pyrochlore Y2Mn2O7: theory against experiment

### Curie temperature
| source | value | notes |
|---|---|---|
| expt. | 15 K | pyrochlore, atypical ferromagnet, long-range order uncertain, DC susceptibility |
| r2SCAN+U | 56 K | calculated |

### Net moment
| source | value | notes |
|---|---|---|
| expt. | 0.4818 μB | saturation moment per atom, powder, 5 K, magnetization versus field |
| r2SCAN+U+rVV10 | 0.545 μB/atom | calculated |
| vdW-DF-cx | 0.545 μB/atom | calculated |
| LDA+U | 0.545 μB/atom | calculated |
| SCAN | 0.545 μB/atom | calculated |
| r²SCAN | 0.545 μB/atom | calculated |
| r2SCAN+rVV10 | 0.545 μB/atom | calculated |
| GGA-PBEsol | 0.545 μB/atom | calculated |
| r2SCAN+U | 0.545 μB/atom | calculated |
| PBE+U | 0.545 μB/atom | calculated |
| HSE | 0.545 μB/atom | calculated |
| DFT-LDA | 0.545 μB/atom | calculated |
| HSE03 | 0.545 μB/atom | calculated |

### Curie-Weiss temperature
| source | value | notes |
|---|---|---|
| expt. | 42 K | pyrochlore |
| r2SCAN+U | 89 K | calculated |